First-principles data

r2SCAN predicts that Li$_4$Pd$_3$Cu$_2$ (space group P$\bar{1}$) has a magnetic moment per atom of 0.00 Bohr magnetons per atom.
AMSET in r2SCAN with spin-orbit coupling gives GeS2 (space group P42/nmc) (temperature: 300, carriers: holes, doping: 19) a hole mobility at 300 K (AMSET) of 14 cm2/V·s, an AMSET-predicted Seebeck coefficient α at n$_h$ = 10¹⁹ cm⁻³ and T = 300 K of 501 uV/K and an AMSET power factor S²σ at optimal hole doping at 300 K of 44.2 μW/(cm K²).
r2SCAN+rVV10, harmonic predicts that BaSnSb$_2$ (space group Pnma) (element: Sn) has a single-axis r.m.s. atomic displacement √⟨u²⟩ of Sn at T = 298 K (r2SCAN with van der Waals correction) of 0.1262 Å.
PBEsol gives Sc$_6$CP$_2$ (space group P2$_1$/c) a B$_0$ of 89 GPa.
an independent-particle absorption spectrum (r2SCAN, shifted to HSE06's gap) predicts that Sb$_4$Te$_3$Se$_3$ (space group Pmc2$_1$) has a calculated absorption onset offset E$_{onset}$ − E$_g$ of 0.32 eV, a birefringence value (Δn) at λ = 589 nm of 1.493 and an optical constant n at 589 nm of 5.78.
r2SCAN gives PtAg$_4$ (space group R$\bar{3}$m) a ΔH$_f$ of -0.03 eV per atom.
r2SCAN predicts that a (1 0 0)-oriented surface of Cs$_2$Li$_2$TiO$_4$ (space group P$\bar{1}$) has a specific surface energy of 0.38 J m⁻².
r2SCAN+U with the gap of HSE06, with independent particles gives Fe$_{11}$O$_{12}$ (space group P$\bar{1}$) a k (film, λ = 365 nm) of 0.28 and an index of refraction of the film at 365 nm of 2.57.
r2SCAN predicts that monoclinic Cr$_3$Se$_4$ has a ΔH$_f$ of -0.83 eV per atom.
r2SCAN+U predicts that PtVO$_4$ (space group I4$_1$md) has a phonon mean free path at 50% cumulative lattice thermal conductivity at 300 K (BTE, r2SCAN+U) of 97.4 nm and a Γ$_{4ph}$/Γ$_{total}$ of heat-carrying phonons at 300 K (r2SCAN+U, BTE) of 3.5 %.
As measured, Tl3AsSe3 (R3m) has a band gap of 1.3 eV. r2SCAN+rVV10 gives Tl$_3$AsSe$_3$ (space group Cm) a calculated energy gap of 0.00 eV.
r2SCAN predicts that a (1 3 0)-oriented surface of Zn$_4$Ge$_2$O$_7$(O$_3$) (space group Imm2) has a specific surface energy of 0.97 J m⁻².
r2SCAN gives TaMn$_2$B$_4$ (space group Immm) a magnetic moment per atom of 0.66 Bohr magnetons per atom.
Boltzmann equation in r2SCAN+U predicts that AgCrO$_4$ (space group P$\bar{1}$) has a fraction of the lattice thermal conductivity from wave-like tunneling at 300 K in r2SCAN with a Hubbard U correction of 11 % and a mean fractional phonon linewidth ⟨Γ/ω⟩ at T = 300 K from r²SCAN+U of 3.2 %.
r2SCAN+rVV10 predicts that Ba$_2$ZnSb$_2$ (space group Ibam) has a ΔH$_f$ of -1.07 eV per atom.
r2SCAN gives NaCaYWO$_6$ (space group P2$_1$) a calculated energy gap of 3.93 eV.
r2SCAN+U predicts that Ba$_2$La$_4$CuPtO$_{10}$ (space group Cmmm) (remark: the magnetic order is undecided) has a highest magnetic moment on any atom of 0.63 μB, a net magnetization of 0.04 T and an energy change from FM to the most stable non-FM ordering of 0.0 meV per magnetic atom.
r2SCAN predicts that Ca$_2$CuFeO$_3$Se (space group P4/nmm) has a ΔH$_f$ of -2.07 eV per atom.
strained cells' levels (r2SCAN, without spin-orbit coupling) predicts that GeSiS$_4$ (space group I$\bar{4}$) has a conduction-band deformation potential of 0.7 eV.
r2SCAN+rVV10 predicts that Gd4Te7 (space group P-4m2) has a G of 30 GPa and a Young's modulus E of 76 GPa.
r2SCAN+rVV10 predicts that PaOI$_2$ (space group R3m) has a G of 22 GPa and a Young's modulus E of 56 GPa.
r2SCAN gives NbTeSe (space group P6$_3$mc) an E$_p$,mid/E$_p$,max of the three principal plasma energies of 1, a solar-weighted absorptance of a planar surface of 64 %, a visible light transmittance of a film 10 nm thick of 36 %, a LSPR quality factor −ε′/ε″ (λ = 633 nm) of 0.00, a R(633 nm) of 36 % and an absolute reflectance anisotropy between polarizations at 633 nm of 7 points.
As measured, KMgH3 (Pm-3m) has a volume of 13.04 Å³/atom (diffraction). r2SCAN+rVV10 predicts that KMgH$_3$ (space group Pm$\bar{3}$m) has a volume of 12.6 Å³ per atom.
r2SCAN predicts that a (1 0 1)-oriented surface of RbSbTeO$_6$ (space group Imma) has an ionization energy of 5.07 eV.